First-principles data

compound; symmetry; system; theory; remark; result; experimental value
tetragonal scandium copper chromium sulfide ScCuCr2S4; P4/mmm, No. 123; -; MACE-MPA-0 (machine-learned potential); -; mean atomic volume 16.9 Å³ per atom; -
tetragonal strontium tin oxide SrSnO2; P4mm, No. 99; -; rVV10; -; mean atomic volume 17.8 Å³ per atom; -
orthorhombic GaBP2; I212121, No. 24; -; WC; -; effective mass of electrons 0.28 m_0; -
hafnium vanadium selenide HfVSe4; -; two-dimensional crystal, +1% biaxial strain in its plane; LDA; -; "DOS near EF (about ±0.2 eV) 0.544 states/eV per atom; spin polarization near the Fermi level 66.33 %; maximum local spin moment 0.988 μ_B"; -
orthorhombic intermetallic HfPtAl2; Pmc21, No. 26; -; GGA-PBEsol; -; DOS near EF (about ±0.2 eV) 0.577 states/eV per atom; -
delafossite CuInO2; -; -; GGA-PBEsol; -; bulk modulus 135 GPa; -
monoclinic bismuth indium tantalum selenide BiInTa2Se8; P2, No. 3; at 0.5 GPa; PBE+D3(BJ); -; mean atomic volume 24.4 Å³ per atom; -
trigonal yttrium indium nitride YIn5N6; P-3m1, No. 164; -; rSCAN; -; effective mass of electrons 0.12 m_0; -
cubic CaSO4; F-43m, No. 216; +0.5% uniaxial strain along [001]; HSE06@PBE; -; calculated minimum vertical band gap 6.684 eV; -
TaMoS3Te; P3m1; -; optB88-vdW; -; DOS near EF (about ±0.2 eV) 0.729 states/eV per atom; -
rhombohedral ordered AlSb0.5As0.5; R3m, No. 160; -; GGA-PBE; -; mean atomic volume 26.8 Å³ per atom; -
orthorhombic ordered ScGe0.5Si0.5; Amm2, No. 38; +1% biaxial strain in the (001) plane, other dimensions held; GGA-PBEsol; -; "DOS near EF (about ±0.2 eV) 0.514 states/eV per atom; mean carrier speed at the Fermi energy 4.381 10⁵ m/s; strain energy 2.809 meV/atom; average in-plane stress (tensile positive) 2.586 GPa"; -
hexagonal close-packed Pd; -; -; GGA-PBEsol; -; "mass density 12.06 g/cm^3; mean nearest-neighbor separation 2.724 angstrom; unit-cell edge length a 2.724 angstrom; c-axis length 4.563 angstrom; average nearest-neighbor distance at the 12-coordinate Pd site 2.747 angstrom"; Pd (Fm-3m): density = 12.02 g/cm³ (at STP)
trigonal Ga3Al3PAs5; P3m1, No. 156; -; r²SCAN; -; lowest optical phonon frequency at Γ (imaginary shown as negative) 42.12 cm-1; -
tetragonal chromium manganese iron boride Cr4MnFeB4; P4/m, No. 83; -; SevenNet-l3i5 (machine-learned potential); -; lowest optical phonon frequency at Γ (imaginary shown as negative) 174.9 cm-1; -
trigonal Si7C; P3m1, No. 156; +1.6% uniaxial strain along [11-20]; Tersoff (force field); -; "strain energy 1.770 meV/atom; axial stress under uniaxial loading (tensile positive) 2.043 GPa"; -
trigonal B3P2Sb; P3m1, No. 156; -; GGA-PBE; -; ΔEf -0.01 eV atom⁻¹; -
tetragonal intermetallic MnCoNi6; P4/mmm, No. 123; -; MEAM (force field); -; "second-order elastic constant C44 109.9 GPa; Voigt-Reuss-Hill Poisson ratio ν_VRH 0.308; longitudinal wave velocity of the polycrystalline aggregate 5.827 km s⁻¹; S-wave velocity of the polycrystalline material 3.070 km s⁻¹; Debye temperature (elastic) 457.7 K"; -
Ba2MnVO6; Pmm2; +1.5% biaxial strain in the (001) plane; GGA-PBEsol; -; mean atomic volume 12.3 Å³ per atom; -
zinc-blende CuCl; F-43m, No. 216; -0.75% biaxial strain in the (110) plane; CHGNet 0.3.0+D3(BJ) (machine-learned potential); without LO-TO splitting; highest optical phonon frequency at Γ 201 cm-1; unstrained CuCl (F-43m): highest zone-centre phonon = 166 cm⁻¹ (4.2 K, inelastic neutron scattering)
Nd2FeO4; I4/mmm; -; HSEsol; -; maximum local spin moment 3.268 μ_B; -
rhombohedral scandium indium gallium oxide ScInGa2O6; R3, No. 146; -; MACE-MPA-0 (machine-learned potential); -; "isotropic shear modulus μ (Hill approximation) 72.64 GPa; Hill-averaged Young's modulus 191.6 GPa; second-order elastic constant C11 295.3 GPa; second-order elastic constant C12 144.6 GPa; second-order elastic constant C13 109.4 GPa; second-order elastic constant C33 273.1 GPa"; -
monoclinic Si4GeCSn2; Pm, No. 6; -; r²SCAN; doubtful: it includes the strain energy of another functional's geometry; ΔEf 0.30 eV atom⁻¹; -
trigonal ordered NbS0.75Se1.25; P3m1, No. 156; -3% biaxial strain in the (0001) plane; GGA-PBE; doubtful: the average over energy may be far from the value at the Fermi level itself, and can even change the other way; DOS near EF (about ±0.4 eV) 0.680 states/eV per atom; -
rhombohedral magnesium nickel phosphide Mg2Ni3P; R-3m, No. 166; +1% uniaxial strain along [0001]; GGA-PBE; -; average lateral strain -0.256 %; -
rhombohedral ordered In0.2Ga0.8As; R3m, No. 160; -; GGA-PBEsol; -; ΔEf -0.26 eV atom⁻¹; -
orthorhombic tantalum oxide Ta2O5; Pmmn, No. 59; -; SCAN; doubtful: it includes the strain energy of another functional's geometry; ΔE (vs. I4/mmm phase) -158.1 meV/atom; -
trigonal hafnium zirconium tin oxide HfZrSnO6; P3m1, No. 156; -; MACE-MPA-0 (machine-learned potential); -; mean atomic volume 11.2 Å³ per atom; -
orthorhombic bismuth niobium oxide BiNbO4; Cmmm, No. 65; -; PET-OMAD-S (machine-learned potential); -; bulk modulus 154 GPa; -
AuCuHgI4; P222; on the lattice of AgCuHgI4; optB88-vdW+U; -; mh* (harmonic average over directions) 0.364 m_0; -
tetragonal PbTiO3; -; -3.6% biaxial strain in the (110) plane, other dimensions held; vdW-DF-cx; doubtful; effective mass of electrons 0.82 m_0; -
triclinic BAlSbAs; P1, No. 1; -; PET-MAD-S 1.6 (machine-learned potential); -; bulk modulus 75 GPa; -